DFT results

[PET-OMAD-S (machine-learned potential)] Al₄AuPt₅Ca₂ (space group Cmmm, no. 65): heat of formation = -0.9 eV atom⁻¹
[r2SCAN] Hf₂BSe (space group P6₃/mmc, no. 194), on the lattice of Hf2CSe: average nearest-neighbor distance = 2.434 Å, average nearest-neighbor distance at the 6-coordinate B site = 2.338 Å
[r2SCAN] Ga2AlBSb4 (space group P-42m): volumetric mass density = 5.275 g/cm3, average nearest-neighbor distance = 2.473 Å, cell parameter a = 5.948 Å, lattice parameter c = 5.911 Å, mean first-shell distance ⟨R⟩ for the Sb site = 2.371 Å
[GFN1-xTB (tight binding)] TiS₂ (titanium(IV) sulfide) (space group P4₂/mnm, no. 136) (remark: doubtful: it relaxed to a cell whose proportions differ from the given one's by over 8%): atomic volume = 18 Å^3/atom [experiment: TiS2 (C2/m): volume = 39.12 Å³/atom (diffraction)]
[HSE06+D3(BJ)] VSnS2Se2 (space group P-3m1), -2% biaxial strain in the (0001) plane: atomic volume = 20 Å^3/atom
[SevenNet-0+D3(BJ) (machine-learned potential)] laitakarite (Bi₄Se₃), +3% biaxial strain in the (0001) plane, other dimensions held: lowest optical phonon frequency at Γ (imaginary shown as negative) = 21.49 1/cm
[LDA] PtPdTe₂ (space group Pmmm, no. 47): D(E) averaged from about 0.2 eV below to about 0.2 eV above EF = 0.186 states/eV per atom, average Fermi velocity = 4.927 10⁵ m/s
[r²SCAN+D3(BJ)-ATM] LiBaBSe₃ (space group C2/m, no. 12), at 6 GPa: calculated energy gap = 1.3 eV
[LDA] HfTe₄ (space group P4/mcc, no. 124): D(E) averaged from about 0.2 eV below to about 0.2 eV above EF = 0.280 states/eV per atom
[r2SCAN] Rh₂LaB₂N (space group I4/mmm, no. 139): atomic volume = 13 Å^3/atom
[SevenNet-0 (machine-learned potential)] Cr₂CSn (space group P6₃/mmc, no. 194) (remark: without LO-TO splitting): highest-frequency Γ mode without LO–TO splitting = 573 1/cm
[TPSS] Al₂InScN₄ (space group C2/m, no. 12): calculated energy gap = 2.0 eV
[PBEsol] CaAuRuSi2 (space group I-4m2): atomic volume = 17 Å^3/atom
[r2SCAN] Lu₂SbTe (space group R3m, no. 160): electron-phonon resistivity at 300 K = 78 μΩ·cm
[PET-OMAD-S (machine-learned potential)] SrCAs₂ (space group R-3m, no. 166) (remark: without LO-TO splitting): highest-frequency Γ mode without LO–TO splitting = 1093 1/cm
[r2SCAN] CuIr₂Ta (space group I4/mmm, no. 139), -1.6% biaxial strain in the (001) plane: lowest optical phonon frequency at Γ (imaginary shown as negative) = 133.8 1/cm
[LDA] alpha-mercuric sulfide: calculated direct gap Eg,dir = 1.300 eV [experiment: band gap = 2.1 eV (red HgS)]
[r2SCAN] Cu₄ScLuO₈ (space group I-4, no. 82): magnetization M = 0.1 μB/atom
[HSE06] Al₄In₂P₅As (space group P3m1, no. 156), on the lattice of In2Al4P5Sb: calculated direct gap Eg,dir = 2.137 eV
[HSE06] Be₃HgSe₃Te (space group P3m1, no. 156): heat of formation = -0.5 eV atom⁻¹
[LDA] Ni₂PtCo₅ (space group I4/mmm, no. 139) (remark: doubtful: it includes the strain energy of another functional's geometry): energy of mixing ΔE_mix (reference states: Co₃Ni and Pt₃Ni, both in space group Pm-3m) = 7.24 meV/atom
[HSE06] Ca₃SrSe₈ (space group P2, no. 3): energy of mixing ΔE_mix (reference states: SrSe₂ and CaSe₂, both in space group C2/c) = 3.830 meV/atom
[PBEsol] RbTaO₃ (rubidium tantalate) (space group Cmmm, no. 65) (remark: without LO-TO splitting): highest-frequency Γ mode without LO–TO splitting = 768 1/cm
[HSE06] RuNbO₄ (space group Cmmm, no. 65): G_VRH = 97.44 GPa, aggregate Young's modulus Y (VRH) = 260.1 GPa, Poisson's ratio from the Hill-averaged bulk and shear moduli = 0.335, longitudinal wave velocity of the polycrystalline aggregate = 7.790 km s⁻¹, speed of sound (shear waves, polycrystal) = 3.883 km s⁻¹, Debye temperature ΘD from the average sound velocity = 582.4 K
[r2SCAN] rock-salt hafnium mononitride (space group Fm-3m, no. 225), +0.8% uniaxial strain along [111]: cell parameter a = 4.530 Å, volumetric mass density = 13.75 g/cm3, average nearest-neighbor distance = 2.265 Å, smallest first-neighbour distance of hafnium = 2.265 Å, maximum first-shell bond length around hafnium = 2.265 Å, average lateral strain = -0.247 % [experiment: unstrained HfN (Fm-3m): a = 4.52 Å (experimental value quoted from Structure Reports); unstrained HfN (cubic, Fm-3m): density = 13.84 g/cm³ (theoretical)]
[r²SCAN+rVV10] HfTa2S4Se2 (space group P-3m1): lowest optical phonon frequency at Γ (imaginary shown as negative) = 20.28 1/cm
[HSE06] ZnMnLa₆N₂ (space group I4/mmm, no. 139), +2.4% biaxial strain in the (110) plane, other dimensions held: calculated energy gap = 0.0 eV
[DD-r²SCANH] LaAcK₂Se₄ (space group P2/m, no. 10): calculated energy gap = 3.9 eV
[HSE06] TaLaSi₃ (space group P6₃/mmc, no. 194): D(E) averaged from about 0.2 eV below to about 0.2 eV above EF = 0.317 states/eV per atom
[GFN1-xTB (tight binding)] B₂NP (space group P-4m2, no. 115), +1.2% biaxial strain in the (110) plane: strain energy Es = 3.837 meV/atom, ⟨σ∥⟩ (tension positive) = 5.750 GPa
[r2SCAN] ErAlO3 (space group R-3c): magnetization M = 0.6 μB/atom
[PBEsol] AgHg2GaS4 (space group I-42m) (remark: without LO-TO splitting): highest-frequency Γ mode without LO–TO splitting = 327 1/cm